Computed values

Tl₂HfO₃ (space group #11) / r2SCAN+rVV10 / formation enthalpy -2.21 eV/atom
YHf3N4 (space group P63/mmc), dilute Cu solute / r²SCAN / Cu solution enthalpy 1.58 eV / ΔH_sol(Cu) at saturation 1.58 eV / ΔV_rel(Cu) 0.0 Å³ / heat of solution at saturation minus that from the element 0.00 eV
Ag2In2Se3S (space group C2), interstitial H / the study of a defect in HSE06 (with r2SCAN+rVV10's lattice and size correction) / H⁺ interstitial formation energy at the valence band edge with respect to gas-phase H₂ (HSE06 hybrid functional) 0.61 eV
Ba₆Pd₂Ag (space group #162), (101̄2) face / r²SCAN / surface energy per unit area 0.42 J m-2
RbNdTe₄ (space group #125) / HSE06+D3 (remark: 4f moments left out) / magnetic moment 0.00 Bohr magnetons per atom
AgSn3Te4 (space group P2/c) / r2SCAN+rVV10 / magnetic moment 0.00 Bohr magnetons per atom
Ti₂NbCo₃ (space group #74) / r²SCAN / largest site-resolved magnetic moment 1.52 μB / μ_0M_s 0.53 T / magnitude of the spin polarisation of the Fermi-level density of states 58 % / energy by which FM order is favored over the best competing order 74 meV per magnetic atom
YAlSe₃ (space group #14) / r2SCAN+rVV10 / formation enthalpy -1.56 eV/atom
paraelectric LiNbO₃ / HSE06 / theoretical band gap Eg 3.94 eV; vs measured: LiNbO3 (R3c): optical gap = 3.78 eV (single crystal, indirect, non-reduced crystal, optical absorption)
CdBeSe₂ (space group #33), beryllium-site aluminum (AlBe) / a hydrogen-like model (on r2SCAN's band mass) (remark: a hydrogen-like estimate) / donor ionisation energy EC − ED calculated with HSE06 0.03 eV / HSE06 energy separation between the deepest defect level and the nearest band edge 0.03 eV
WRu3Si2 (space group P-3m1) / r²SCAN / magnetic moment 0.00 Bohr magnetons per atom
Sr₂Sc₂O₅ (space group #64) / HSE06 / magnetic moment 0.00 Bohr magnetons per atom
Sr₄AuZn₃ (space group #123), (104) face / r²SCAN (remark: on (104), next to Sr and Zn) / energy barrier for N₂ dissociation from the molecularly adsorbed state (r²SCAN) 0.76 eV / r²SCAN barrier height Eb for dissociative chemisorption of gaseous N₂ 0.11 eV / energy of dissociatively adsorbed N₂ with adjacent fragments, using the r²SCAN functional -2.16 eV
Tb2PbTe (space group I41/amd) / HSE06 (remark: 4f levels left out) / theoretical band gap Eg 0.00 eV
γ-Fe₂WO₆, neutral oxygen vacancy defect (VO), O-rich limit / r²SCAN / E_f 3.23 eV
Lu11Y12ZrO26(O2)11 (space group P1) / r²SCAN (remark: the magnetic order is undecided) / largest site-resolved magnetic moment 0.44 μB / μ_0M_s 0.01 T / energy by which FM order is favored over the best competing order 0.0 meV per magnetic atom
BaSr2O3 (space group P-3m1) / evGW0 / theoretical band gap Eg 5.09 eV
orthorhombic LaGaO₃ / r²SCAN / bulk elastic modulus 180 GPa; vs measured: bulk modulus = 172 GPa (isothermal equation of state from diffraction to 2.2 GPa)
Ba₄Au₇(BF₄)F₂₈ (space group #1) / r²SCAN / magnetic moment 0.00 Bohr magnetons per atom
sulvanite Cu₃NbSe₄ / r²SCAN / mass per unit volume 5.48 g/cm^3 / energy relative to competing phases -94 meV/atom / cohesive energy (E_coh) 4.14 eV/atom
V₆SiC₄ (space group #63) / r2SCAN, for its lowest face / surface energy 1.75 J m-2 / work function 4.38 eV
Ta₅Se₂ (space group #139) / rev-vdW-DF2 / average volume per atom 18.8 Å^3/atom
In₂AsTe (space group #123), (110) face / r²SCAN / r2SCAN molecular adsorption energy of H₂O -0.31 eV
MgZnS₂ (space group #115), lithium interstitial (Liᵢ) / a hydrogen-like model (on r2SCAN's band mass) (remark: a hydrogen-like estimate) / donor ionisation energy (EC − ED) 0.06 eV / depth of the deepest CTL from the closest band edge 0.06 eV